Computed values

| formula | symmetry | system | measured | method | result |
|---|---|---|---|---|---|
| La2PdSi3 | Pmm2 | +2% biaxial strain in the (001) plane | - | DFT-r2SCAN | cell length a 4.296 Å; cell parameter along the b axis 4.440 Å; c-axis length 7.128 Å; ρ_calc 5.721 g/cc; average distance from each atom to its closest neighbor 2.672 Å; d_min(Pd–first shell) 2.392 Å |
| ordered Sr2Cd0.5Hg0.5As2 | Cm | (001)-plane biaxial strain: +1% | - | DFT-HSE06 | cell length a 17.13 Å; cell parameter along the b axis 4.507 Å; c-axis length 7.588 Å; ρ_calc 5.460 g/cc; average distance from each atom to its closest neighbor 2.895 Å; d_min(Cd–first shell) 2.714 Å |
| Sc3RuLi2 | P4/mmm | - | - | DFT-r2SCAN | cell length a 3.210 Å; c-axis length 12.11 Å; ρ_calc 3.323 g/cc; average distance from each atom to its closest neighbor 2.948 Å; average distance between Li and its 14 nearest neighbours 3.340 Å |
| Cs2MgH4 | I4/mmm | - | a = 4.326, c = 14.76 Å (X-ray and neutron powder diffraction at ambient conditions) | DFT-r2SCAN | cell length a 4.293 Å; c-axis length 14.85 Å; ρ_calc 3.571 g/cc; average distance from each atom to its closest neighbor 2.313 Å |
| ordered Al0.5In0.5N | P-4m2 | - | - | DFT-r2SCAN | cell length a 3.292 Å; c-axis length 4.719 Å; ρ_calc 5.514 g/cc; average distance from each atom to its closest neighbor 1.975 Å; d_min(N–first shell) 1.920 Å; distance from N to its farthest first-shell neighbor 2.143 Å |
| SrCu2Al3 | P6/mmm | - | - | DFT-r2SCAN | cell length a 5.505 Å; c-axis length 4.094 Å; ρ_calc 4.569 g/cc; average distance from each atom to its closest neighbor 2.689 Å |
| NaAuC2 | P-6m2 | - | - | DFT-r2SCAN | cell length a 4.374 Å; c-axis length 5.193 Å; ρ_calc 4.709 g/cc; average distance from each atom to its closest neighbor 1.764 Å; average distance between Na and its 6 nearest neighbours 2.600 Å |
| CN | Pnnm | +1% uniaxial strain along [010] | CN (Pnnm): a = 3.935 Å (single crystal, synchrotron single-crystal XRD, on the paper's own axes) | DFT-HSE06 | cell length a 3.900 Å; cell parameter along the b axis 5.315 Å; c-axis length 2.356 Å; ρ_calc 3.539 g/cc; average distance from each atom to its closest neighbor 1.423 Å; d_min(C–first shell) 1.423 Å |
| Fr2NbOF5 | I4mm | - | - | DFT-r2SCAN | cell length a 6.465 Å; c-axis length 9.902 Å; ρ_calc 5.216 g/cc; average distance from each atom to its closest neighbor 2.217 Å; d_min(F–first shell) 1.956 Å; distance from F to its farthest first-shell neighbor 2.088 Å |
| K2LaYO4 | P2/m | - | - | DFT-r2SCAN | cell length a 6.224 Å; cell parameter along the b axis 3.583 Å; c-axis length 6.545 Å; ρ_calc 4.439 g/cc; average distance from each atom to its closest neighbor 2.461 Å; β (conventional cell) 108.5 deg |
| 1T-SnSe2 | P-3m1 | (0001)-plane biaxial strain: -1.5% | unstrained SnSe2 (CdI2 type (C6), P-3m1): a = 3.811 Å; unstrained SnSe2 (trigonal, P-3m1): density = 6.01 g/cm³ | r²SCAN+D3(BJ) | cell length a 3.769 Å; c-axis length 6.299 Å; ρ_calc 5.930 g/cc; average distance from each atom to its closest neighbor 2.697 Å; d_min(Se–first shell) 2.697 Å; distance from Se to its farthest first-shell neighbor 2.697 Å |
| ordered Zr3In0.5Al0.5 | Pm-3 | - | - | DFT-r2SCAN | cell length a 5.594 Å; ρ_calc 6.536 g/cc; average distance from each atom to its closest neighbor 2.858 Å |
| SrPbHf2O6 | Imm2 | +2% uniaxial strain parallel to [001] | - | DFT-r2SCAN | cell length a 5.770 Å; cell parameter along the b axis 8.106 Å; c-axis length 5.956 Å; ρ_calc 8.915 g/cc; average distance from each atom to its closest neighbor 2.168 Å; d_min(Pb–first shell) 2.566 Å |
| TaP2 | Immm | - | TaP2 (NbAs2 type, C2/m): density = 8.41 g/cm³ | DFT-r2SCAN | cell length a 3.366 Å; cell parameter along the b axis 4.750 Å; c-axis length 12.12 Å; ρ_calc 8.328 g/cc; average distance from each atom to its closest neighbor 2.445 Å |
| SrMg2Sb2 | P-3m1 | - | a = 4.7, c = 7.83 Å (Al2CaSi2 type, X-ray diffraction), density = 4.2 g/cm³ (Al2CaSi2 type, X-ray density) | DFT-r2SCAN | cell length a 4.723 Å; c-axis length 7.871 Å; ρ_calc 4.147 g/cc; average distance from each atom to its closest neighbor 2.978 Å; average distance between Sr and its 6 nearest neighbours 3.401 Å |
| Al4N3P | P-43m | pressurized to 16 GPa | - | DFT-r2SCAN | cell length a 4.523 Å; ρ_calc 3.248 g/cc; average distance from each atom to its closest neighbor 1.935 Å; d_min(Al–first shell) 1.905 Å; distance from Al to its farthest first-shell neighbor 2.142 Å; volume change -7.993 % |
| InBiTa2O8 | P-1 | - | - | DFT-r2SCAN | cell length a 5.368 Å; cell parameter along the b axis 7.601 Å; c-axis length 7.641 Å; ρ_calc 8.830 g/cc; average distance from each atom to its closest neighbor 1.982 Å; average distance between In and its 6 nearest neighbours 2.188 Å |
| Ba4Hf3O10 | I4/mmm | - | - | DFT-r2SCAN | cell length a 4.175 Å; c-axis length 30.16 Å; ρ_calc 7.862 g/cc; average distance from each atom to its closest neighbor 2.253 Å; d_min(Ba–first shell) 2.655 Å; distance from Ba to its farthest first-shell neighbor 2.965 Å |
| Zr2Al3 | P4/m | - | Zr2Al3 (Fdd2): density = 4.7 g/cm³ (X-ray density) | DFT-r2SCAN | cell length a 6.657 Å; c-axis length 4.190 Å; ρ_calc 4.712 g/cc; average distance from each atom to its closest neighbor 2.852 Å |
| ordered Hf0.5Ti0.5Ru | Fm-3m | - | - | DFT-r2SCAN | cell length a 6.306 Å; ρ_calc 11.35 g/cc; average distance from each atom to its closest neighbor 2.731 Å; d_min(Hf–first shell) 2.731 Å; distance from Hf to its farthest first-shell neighbor 2.731 Å |
| HfZrPtSe6 | P3m1 | -1% biaxial strain in the (0001) plane | - | r²SCAN+rVV10 | cell length a 3.708 Å; c-axis length 18.00 Å; ρ_calc 7.274 g/cc; average distance from each atom to its closest neighbor 2.615 Å; d_min(Hf–first shell) 2.659 Å; distance from Hf to its farthest first-shell neighbor 2.660 Å |
| Zr4BN3 | Pm-3m | - | - | DFT-r2SCAN | cell length a 4.656 Å; ρ_calc 6.870 g/cc; average distance from each atom to its closest neighbor 2.328 Å |
| Al4PAs3 | Amm2 | at 2 GPa | - | DFT-r2SCAN | cell length a 3.946 Å; cell parameter along the b axis 7.892 Å; c-axis length 11.16 Å; ρ_calc 3.476 g/cc; average distance from each atom to its closest neighbor 2.398 Å; d_min(As–first shell) 2.419 Å |
| Ta6NiPt3 | Amm2 | (100)-plane biaxial strain: +1.5% | - | DFT-PBEsol | cell length a 4.592 Å; cell parameter along the b axis 4.721 Å; c-axis length 15.24 Å; ρ_calc 17.39 g/cc; average distance from each atom to its closest neighbor 2.692 Å; d_min(Pt–first shell) 2.639 Å |
| HfTiNbN3 | I4mm | at 1.5 GPa | - | DFT-r2SCAN | cell length a 3.104 Å; c-axis length 13.34 Å; ρ_calc 9.337 g/cc; average distance from each atom to its closest neighbor 2.137 Å; d_min(Ti–first shell) 2.125 Å; distance from Ti to its farthest first-shell neighbor 2.345 Å |
| Ba2ZrSnO6 | Fm-3m | pressurized to 4.5 GPa | - | DFT-r2SCAN | cell length a 8.259 Å; ρ_calc 6.845 g/cc; average distance from each atom to its closest neighbor 2.228 Å; d_min(Sn–first shell) 2.052 Å; distance from Sn to its farthest first-shell neighbor 2.052 Å; volume change -2.576 % |
| BaZnOS | P63mc | - | - | DFT-r2SCAN | cell length a 4.055 Å; c-axis length 12.06 Å; ρ_calc 4.848 g/cc; average distance from each atom to its closest neighbor 2.189 Å |
| ordered HfS0.5SeTe0.5 | P3m1 | - | - | r²SCAN+D3(BJ) | cell length a 3.768 Å; c-axis length 12.59 Å; ρ_calc 7.234 g/cc; average distance from each atom to its closest neighbor 2.660 Å |
| grumiplucite (HgBi2S4) | - | - | a = 14.168, b = 4.053, c = 13.972 Å (powder X-ray diffraction, on the paper's own axes), density = 7.02 g/cm³ (grumiplucite, calculated from X-ray cell) | DFT-HSE06 | cell length a 14.62 Å; cell parameter along the b axis 4.075 Å; c-axis length 14.25 Å; ρ_calc 6.673 g/cc; average distance from each atom to its closest neighbor 2.484 Å; β (conventional cell) 118.9 deg |
| AsSe2S3F | P1 | - | - | rVV10 | cell length a 4.213 Å; cell parameter along the b axis 4.784 Å; c-axis length 8.836 Å; ρ_calc 3.429 g/cc; average distance from each atom to its closest neighbor 2.099 Å |
| α-O | - | - | density = 1.53 g/cm³ (α, crystallographic) | rVV10 | cell length a 5.794 Å; ρ_calc 1.537 g/cc; β (conventional cell) 122.9 deg |
| AlRhF6 | R-3 | +1.5% uniaxial strain parallel to [1-100] | - | DFT-r2SCAN | cell length a 4.906 Å; c-axis length 13.02 Å; ρ_calc 4.508 g/cc; average distance from each atom to its closest neighbor 1.829 Å; d_min(F–first shell) 1.806 Å; distance from F to its farthest first-shell neighbor 1.983 Å |